DFT results

Crystal & Space group & Case & Functional & Result & observed \\
\hline
MnP-type CrP & Pnma & +0.75% biaxial strain in the (001) plane & GGA-PBEsol & a-axis length 5.320 Å; lattice parameter b 3.040 Å; cell length c 5.861 Å; density ρ 5.815 g/cm³; mean nearest-neighbour (NN) spacing 2.290 Å; minimum distance from P to its nearest neighbors 2.290 Å & CrP (Pnma): a = 5.36, b = 3.11, c = 6.02 Å (on the paper's own axes); unstrained CrP (Pnma): density 5.5 g/cm³ (single crystal, 300 K, electrolytic crystals, specific gravity) \\
Co3Pd & Imm2 & - & GGA-PBEsol & a-axis length 2.568 Å; lattice parameter b 8.193 Å; cell length c 4.394 Å; density ρ 10.17 g/cm³; mean nearest-neighbour (NN) spacing 2.481 Å; minimum distance from Pd to its nearest neighbors 2.510 Å & - \\
monoclinic nickel phosphorus trisulfide & No. 12 & ε_biax = -0.5% in the (001) plane & r2SCAN+rVV10 & a-axis length 5.770 Å; lattice parameter b 9.996 Å; cell length c 6.630 Å; density ρ 3.373 g/cm³; mean nearest-neighbour (NN) spacing 2.108 Å; minimum distance from P to its nearest neighbors 2.026 Å & NiPS3 (C2/m): a = 5.81 Å (on the paper's own axes) \\
hexagonal tungsten mononitride & No. 194 & - & GGA-PBEsol & a-axis length 2.823 Å; cell length c 5.749 Å; density ρ 16.55 g/cm³; mean nearest-neighbour (NN) spacing 2.173 Å; smallest separation between any tungsten atom and another atom 2.173 Å & WN (phase not stated): density 15940 kg/m³ \\
tetragonal O₄S₂SnSr₂Zr & No. 87 & - & DFT-LDA & a-axis length 5.719 Å; cell length c 9.970 Å; density ρ 5.228 g/cm³; mean nearest-neighbour (NN) spacing 2.303 Å & - \\
WNi & P4/mmm & +1.6% biaxial strain in the (001) plane & r²SCAN & a-axis length 2.696 Å; cell length c 3.664 Å; density ρ 15.12 g/cm³; mean nearest-neighbour (NN) spacing 2.644 Å; minimum distance from Ni to its nearest neighbors 2.644 Å; largest Ni–ligand distance in the first coordination shell 2.696 Å & - \\
monoclinic Al₄As₇In₄Sb & No. 6 & ε_biax = -1% in the (001) plane & GGA-PBE & a-axis length 8.419 Å; lattice parameter b 4.214 Å; cell length c 12.12 Å; density ρ 4.684 g/cm³; mean nearest-neighbour (NN) spacing 2.539 Å; minimum distance from In to its nearest neighbors 2.637 Å & - \\
klockmannite copper(II) selenide & - & ε_biax = +3% in the (0001) plane & GGA-PBEsol & a-axis length 4.079 Å; cell length c 16.98 Å; density ρ 5.804 g/cm³; mean nearest-neighbour (NN) spacing 2.400 Å; minimum distance from Cu to its nearest neighbors 2.355 Å; largest Cu–ligand distance in the first coordination shell 2.438 Å & unstrained CuSe (P63/mmc): density 5.99 g/cm³ (298 K); unstrained CuSe (hexagonal, P63/mmc): a = 3.94, c = 17.26 Å \\
orthorhombic BaO₆SrTiZr & No. 47 & - & GGA-PBE & a-axis length 4.116 Å; lattice parameter b 5.771 Å; cell length c 5.775 Å; density ρ 5.570 g/cm³; mean nearest-neighbour (NN) spacing 2.183 Å; minimum distance from Sr to its nearest neighbors 2.882 Å & - \\
monoclinic Cd₅Hg₃Te₈ & No. 6 & ε_biax = -1.5% in the (010) plane & DFT-LDA & a-axis length 7.739 Å; lattice parameter b 4.629 Å; cell length c 14.69 Å; density ρ 6.893 g/cm³; mean nearest-neighbour (NN) spacing 2.768 Å; minimum distance from Hg to its nearest neighbors 2.768 Å & - \\
BaPt2S3 & P41212 & -1.6% biaxial strain in the (001) plane & GGA-PBE & a-axis length 6.757 Å; cell length c 12.57 Å; density ρ 7.220 g/cm³; mean nearest-neighbour (NN) spacing 2.472 Å; minimum distance from Pt to its nearest neighbors 2.305 Å; largest Pt–ligand distance in the first coordination shell 2.349 Å & unstrained BaPt2S3 (P41212): a = 6.765, c = 12.349 Å (diffraction) \\
orthorhombic Al₂As₃In₄P₃ & No. 25 & ε_biax = -1% in the (001) plane & GGA-PBEsol & a-axis length 4.082 Å; lattice parameter b 4.100 Å; cell length c 17.70 Å; density ρ 4.658 g/cm³; mean nearest-neighbour (NN) spacing 2.489 Å; minimum distance from P to its nearest neighbors 2.403 Å & - \\
orthorhombic AuGa₃ & No. 38 & - & GGA-PBEsol & a-axis length 5.983 Å; lattice parameter b 2.865 Å; cell length c 8.214 Å; density ρ 9.579 g/cm³; mean nearest-neighbour (NN) spacing 2.675 Å; minimum distance from Ga to its nearest neighbors 2.668 Å & - \\
monoclinic GeN₄Si₂ & No. 9 & - & GGA-PBE & a-axis length 6.600 Å; lattice parameter b 9.424 Å; cell length c 5.741 Å; density ρ 4.196 g/cm³; mean nearest-neighbour (NN) spacing 1.768 Å; conventional unit cell angle β 125.0 degrees & - \\
Sc3AlN4 & Pmmm & +1.5% biaxial strain in the (100) plane & r²SCAN & a-axis length 3.089 Å; lattice parameter b 4.518 Å; cell length c 6.305 Å; density ρ 4.112 g/cm³; mean nearest-neighbour (NN) spacing 2.177 Å; minimum distance from N to its nearest neighbors 2.129 Å & - \\
YGe2SbTe5 & P3m1 & P3m1 order with 20% unlike pairs & rVV10 & a-axis length 4.348 Å; cell length c 17.42 Å; density ρ 5.787 g/cm³; mean nearest-neighbour (NN) spacing 3.016 Å & - \\